{"compound": "SnSr2O4", "space_group": "P42/ncm", "method": "r2SCAN", "calculated E_gap [eV]": 3.62, "experiment": "SnSr2O4 (Cmce): optical gap 4.6 eV (roughly, at an unstated temperature, by optical absorption)"}